First-principles data

According to r²SCAN, SrGd2Al2O7 (strontium gadolinium aluminum oxide) (I4/mmm) has a site magnetic moment (max.) of 6.85 μ_B, a magnetization of 0.00 T and an energetic preference for ferromagnetism over the lowest-lying alternative ordering of -2 meV per magnetic atom.
According to r2SCAN+U+rVV10, Li2MnBr4 (lithium manganese bromide) (Cmmm) has a site magnetic moment (max.) of 4.56 μ_B, a magnetization of 0.00 T and an energetic preference for ferromagnetism over the lowest-lying alternative ordering of -1 meV per magnetic atom.
At the r²SCAN level, Ca5MgSe (calcium magnesium selenide) (R3m) shows a site magnetic moment (max.) of 0.08 μ_B, a magnetization of 0.02 T, a magnitude of the spin polarisation P at the Fermi energy of 15 % and an energetic preference for ferromagnetism over the lowest-lying alternative ordering of 22 meV per magnetic atom.
At the r²SCAN level, SnNbO3 (tin niobium oxide) (R3m) shows a site magnetic moment (max.) of 0.13 μ_B, a magnetization of 0.05 T, a magnitude of the spin polarisation P at the Fermi energy of 7 % and an energetic preference for ferromagnetism over the lowest-lying alternative ordering of 6 meV per magnetic atom.
At the r2SCAN+rVV10 level, Ba3FeN3 (barium iron nitride) (P63/m) shows a site magnetic moment (max.) of 1.55 μ_B, a magnetization of 0.00 T and an energetic preference for ferromagnetism over the lowest-lying alternative ordering of -55 meV per magnetic atom.
According to r²SCAN, intermetallic Ta2V3Ga (Cm) (remark: the magnetic order is undecided) has a site magnetic moment (max.) of 0.31 μ_B, a magnetization of 0.00 T, a magnitude of the spin polarisation P at the Fermi energy of 0.0 % and an energetic preference for ferromagnetism over the lowest-lying alternative ordering of -0.8 meV per magnetic atom.
According to r²SCAN, intermetallic LiSc2Ga (Fm-3m) (remark: the magnetic order is undecided) has a site magnetic moment (max.) of 0.11 μ_B, a magnetization of 0.06 T, a magnitude of the spin polarisation P at the Fermi energy of 15 % and an energetic preference for ferromagnetism over the lowest-lying alternative ordering of 0.8 meV per magnetic atom.
According to r²SCAN, NbAsS (Immm) (remark: the magnetic order is undecided) has a site magnetic moment (max.) of 0.30 μ_B, a magnetization of 0.08 T, a magnitude of the spin polarisation P at the Fermi energy of 36 % and an energetic preference for ferromagnetism over the lowest-lying alternative ordering of 3 meV per magnetic atom.
According to r2SCAN+rVV10, VO(OH)2 (Amm2) has a site magnetic moment (max.) of 0.70 μ_B, a magnetization of 0.00 T and an energetic preference for ferromagnetism over the lowest-lying alternative ordering of -13 meV per magnetic atom.
According to r²SCAN, RbEuS2 (rubidium europium sulfide) (R-3m) (remark: the magnetic order is undecided) has a site magnetic moment (max.) of 6.33 μ_B, a magnetization of 0.60 T, a magnitude of the spin polarisation P at the Fermi energy of 100 % and an energetic preference for ferromagnetism over the lowest-lying alternative ordering of 0.0 meV per magnetic atom.
At the r²SCAN level, ReCoC (rhenium cobalt carbide) (P63mc) shows a site magnetic moment (max.) of 1.71 μ_B, a magnetization of 0.67 T, a magnitude of the spin polarisation P at the Fermi energy of 7 % and an energetic preference for ferromagnetism over the lowest-lying alternative ordering of 34 meV per magnetic atom.
At the r²SCAN level, RuIrSi2 (ruthenium iridium silicide) (P21) (remark: the magnetic order is undecided) shows a site magnetic moment (max.) of 0.23 μ_B, a magnetization of 0.00 T, a magnitude of the spin polarisation P at the Fermi energy of 0.0 % and an energetic preference for ferromagnetism over the lowest-lying alternative ordering of -1 meV per magnetic atom.
According to r²SCAN, intermetallic TaVRu (I4mm) (remark: the magnetic order is undecided) has a site magnetic moment (max.) of 0.44 μ_B, a magnetization of 0.00 T, a magnitude of the spin polarisation P at the Fermi energy of 0.0 % and an energetic preference for ferromagnetism over the lowest-lying alternative ordering of -4 meV per magnetic atom.
According to r²SCAN, eta-Mn3N2 has a site magnetic moment (max.) of 3.39 μ_B, a magnetization of 0.00 T, a magnitude of the spin polarisation P at the Fermi energy of 0.0 % and an energetic preference for ferromagnetism over the lowest-lying alternative ordering of -263 meV per magnetic atom. Measurements on it find an ordered moment of 3.4 μB (for Mn, 11 K, neutron powder diffraction).
According to r²SCAN, intermetallic Ti2Sn (I4/mmm) has a site magnetic moment (max.) of 0.76 μ_B, a magnetization of 0.00 T, a magnitude of the spin polarisation P at the Fermi energy of 0.0 % and an energetic preference for ferromagnetism over the lowest-lying alternative ordering of -4.1 meV per magnetic atom.
At the r²SCAN level, CsCl-type ZrCu shows a site magnetic moment (max.) of 0.41 μ_B, a magnetization of 0.26 T and a magnitude of the spin polarisation P at the Fermi energy of 3 %.
According to r²SCAN, YbSnAs (ytterbium tin arsenide) (P4/nmm) (remark: the magnetic order is undecided) has a site magnetic moment (max.) of 0.18 μ_B, a magnetization of 0.00 T, a magnitude of the spin polarisation P at the Fermi energy of 0.0 % and an energetic preference for ferromagnetism over the lowest-lying alternative ordering of -1 meV per magnetic atom.
At the r²SCAN level, Fe2N (iron nitride) (P-1) shows a site magnetic moment (max.) of 2.90 μ_B, a magnetization of 1.19 T, a magnitude of the spin polarisation P at the Fermi energy of 33 % and an energetic preference for ferromagnetism over the lowest-lying alternative ordering of -46 meV per magnetic atom. In experiments on Fe2N (Pbcn), the ordered moment is 0.06 μB (for Fe, average moment per Fe). In experiments on Fe2N (ζ, Pbcn), the saturation moment per atom is 0.033 μB (0 K).
At the r²SCAN level, intermetallic La5DyAl2 (Pmmn) (remark: 4f moments left out; the magnetic order is undecided) shows a site magnetic moment (max.) of 0.09 μ_B, a magnetization of 0.03 T, a magnitude of the spin polarisation P at the Fermi energy of 2 % and an energetic preference for ferromagnetism over the lowest-lying alternative ordering of 1 meV per magnetic atom.
At the r²SCAN level, Ti3Te (titanium telluride) (Pm-3m) shows a site magnetic moment (max.) of 0.63 μ_B, a magnetization of 0.00 T, a magnitude of the spin polarisation P at the Fermi energy of 0.0 % and an energetic preference for ferromagnetism over the lowest-lying alternative ordering of -13.9 meV per magnetic atom.
According to r2SCAN+rVV10, Ba4BiS5 (barium bismuth sulfide) (I4/m) has a site magnetic moment (max.) of 0.07 μ_B, a magnetization of 0.01 T and a magnitude of the spin polarisation P at the Fermi energy of 7 %.
According to r²SCAN, intermetallic HfTi2 (P6/mmm) has a site magnetic moment (max.) of 0.71 μ_B and a magnitude of the spin polarisation P at the Fermi energy of 0.0 %.
According to r²SCAN, ThOsI (thorium osmium iodide) (P-3m1) (remark: the magnetic order is undecided) has a site magnetic moment (max.) of 0.14 μ_B, a magnetization of 0.02 T, a magnitude of the spin polarisation P at the Fermi energy of 41 % and an energetic preference for ferromagnetism over the lowest-lying alternative ordering of 3 meV per magnetic atom.
According to r²SCAN, L21 Ni2MnGa has a site magnetic moment (max.) of 3.65 μ_B, a magnetization of 1.15 T, a magnitude of the spin polarisation P at the Fermi energy of 57 % and an energetic preference for ferromagnetism over the lowest-lying alternative ordering of 40 meV per magnetic atom. In the lab, Ni2MnGa (Fm-3m) shows an ordered moment of 2.27 μB (for Mn, 230 K, Mn on Mn site) and a saturation magnetisation of 0.603 T (Heusler, 290 K).